Calculated properties

SevenNet-l3i5 (machine-learned potential) predicts that antiperovskite Co₃ZnC has a V/N of 10.4 Å^3/atom. DFT (PBEsol) predicts that Cr1 O6 Te1 [P4mm, tetragonal] has a V/N of 12.9 Å^3/atom. DFT (PBE) gives the platinum silicide Pt₂Si [I4/mmm, tetragonal] (+2.4% biaxial strain in the (110) plane, other dimensions held) an electronic DOS in a window of about ±0.2 eV centered on the Fermi energy of 0.262 states/eV per atom, a ⟨v_F⟩ of 10.32 10⁵ m/s, a ΔE vs. the undeformed cell of 25.76 meV/atom and an average in-plane stress (σ_xx + σ_yy)/2 (tensile > 0) of 10.21 GPa. MACE-MPA-0 (machine-learned potential) predicts that Ti₆GaPb intermetallic [Pm3̄, cubic] has a softest optical mode frequency at q = 0 (negative if unstable) of 92.35 cm-1. DFT (PBE) predicts that the ruthenium cobalt nickel silicide RuCo₂NiSi₈ [C2/m, monoclinic] (at 6 GPa) has an electronic DOS in a window of about ±0.4 eV centered on the Fermi energy of 0.347 states/eV per atom. SevenNet-l3i5 (machine-learned potential) gives the magnesium zinc oxide Mg₃Zn₂O₅ [R3̄m, rhombohedral] (-3% uniaxial strain along [1-100]) a ΔE vs. the undeformed cell of 6.328 meV/atom and a tension-positive uniaxial stress of -6.931 GPa. PET-OMat-S (machine-learned potential) predicts that MnFeNi₆ intermetallic [P4/mmm, tetragonal] (+2.4% biaxial strain in the (110) plane, other dimensions held) has a ΔE vs. the undeformed cell of 16.33 meV/atom and an average in-plane stress (σ_xx + σ_yy)/2 (tensile > 0) of 9.264 GPa. DFT-LDA predicts that the cesium potassium tungsten fluoride CsKWF₆ [F4̄3m, cubic] has an E_f of -2.72 eV atom⁻¹. DFT (PBEsol) gives the potassium lithium tantalum oxide KLiTa₂O₆ [R3, rhombohedral] (+3% uniaxial strain along [0001], other dimensions held) a computed band gap E_g of 2.68 eV. revTPSS gives TiTaCu₆ intermetallic [Pmm2, orthorhombic] (+3.6% shear strain between [100] and [001]) an electronic DOS in a window of about ±0.2 eV centered on the Fermi energy of 0.481 states/eV per atom. DFT (PBEsol) predicts that the titanium aluminum silicide Ti₃AlSi [Pm3̄m, cubic] has an E_f of 0.12 eV atom⁻¹. GW (G₀W₀@PBEsol) predicts that cubic SrTiO₃ (+2.4% uniaxial strain along [111]) has a computed band gap E_g of 3.27 eV. In experiments on unstrained SrTiO3 (cubic perovskite, Pm-3m), the band gap is 3.2 eV. PBE+U gives the scandium bismuth iron oxide ScBi₂FeO₆ [R3, rhombohedral] (+1% biaxial strain in the (0001) plane, other dimensions held) a largest single-site spin moment (m_max) of 4.237 μ_B. PET-OMat-S (machine-learned potential) predicts that Li₂AgBi intermetallic [F4̄3m, cubic] (+0.5% uniaxial strain along [001]) has a V/N of 20.1 Å^3/atom. In the lab, unstrained Li2AgBi (F-43m) shows a volume of 19.10 Å³/atom (diffraction). PBE+D3(BJ) gives Al1 O2 Se2 V1 [P6̄m2, hexagonal] (at 4 GPa) a computed band gap E_g of 0.00 eV. DFT (PBE) predicts that bixbyite In2O3 [Ia-3] has a V/N of 13.6 Å^3/atom. As measured, In2O3 (Ia-3) has a volume of 12.94 Å³/atom (diffraction). vdW-DF2 gives Cd5 S3 Se2 [R3m, rhombohedral] (at 2 GPa) a V/N of 28.0 Å^3/atom. SevenNet-0 (machine-learned potential) predicts that thortveitite-type Mg₂As₂O₇ (-1% biaxial strain in the (001) plane) has a V/N of 12.2 Å^3/atom. Experimentally, unstrained Mg2As2O7 (C2/m) has a volume of 11.77 Å³/atom (diffraction). DFT (PBEsol) predicts that the sodium mercury hydride NaHgH₃ [Pm3̄m, cubic] has an electronic DOS in a window of about ±0.2 eV centered on the Fermi energy of 0.114 states/eV per atom. MACE-MPA-0 (machine-learned potential) gives an ultrathin sheet of gallium selenide GaSe (+2% biaxial strain in its plane) (remark: without LO-TO splitting) a maximum zone-center phonon frequency (no LO-TO splitting) of 273 cm-1. rSCAN predicts that Mg5Zn2S7 [Immm] (remark: doubtful: it includes the strain energy of another functional's geometry) has an E_f of -1.39 eV atom⁻¹. DFT (PBE) gives Nd1 O6 Sr1 Ta1 Zn1 [F4̄3m, cubic] (remark: not the ground state) a total magnetic moment per atom of 0.30 μ_B/atom. r2SCAN+D3(BJ) predicts that the titanium tin selenide TiSn₃Se₈ [P2/m, monoclinic] (+0.75% biaxial strain in the (100) plane) has a computed band gap E_g of 0.00 eV. DFT (PBEsol) gives the iron cobalt boride FeCoB₂ [P2₁/m, monoclinic] (+3% uniaxial strain along [100]) an electronic DOS in a window of about ±0.2 eV centered on the Fermi energy of 0.644 states/eV per atom, a spin polarization near the Fermi level of -67.62 % and a largest single-site spin moment (m_max) of 1.083 μ_B.